DFT results

Calculations on BiO$_7$Sr$_4$ (space group P2$_1$) with r²SCAN (remark: the magnetic order is undecided) yield a max. atomic moment of 0.80 μ_B, a magnetization of 0.06 T and a FM stabilisation energy against the most favourable competing order of 0.0 meV per magnetic atom.

Calculations on CaMgMn$_2$O$_4$ (space group R$\bar{3}$m) with r²SCAN yield a B$_0$ of 149 GPa.

Calculations on HfO$_8$W$_2$ (space group C2/m) with HSE yield a calculated bandgap of 2.75 eV.

Calculations on MoRuSi (space group F$\bar{4}$3m) with r²SCAN+rVV10 yield a density ρ of 7.79 g/cm^3, an energy above the convex hull of competing phases of 205 meV per atom, a cohesive energy per atom of 6.10 eV atom⁻¹ and a density of states at the Fermi level of 0.09 per eV per atom.

With r²SCAN, of the electrons alone, at long wavelengths, we obtain for CaSnTe$_2$ (space group P4/mmm) a birefringence Δn of 0.370 and a RI of 4.735.

With r²SCAN+rVV10, we obtain for HgIn$_2$Se$_2$ (space group P$\bar{6}$m2) an atomic volume of 30.8 Å3/atom.

When YB2C2 (P4/mbm) is measured, the bulk modulus is 116 GPa (polycrystal). Calculations on YB2C2 (space group Pbam) with GGA-PBEsol yield a B$_0$ of 189 GPa.

Calculations on ZnInNS (space group Pmn21) with HSE yield a calculated bandgap of 1.39 eV.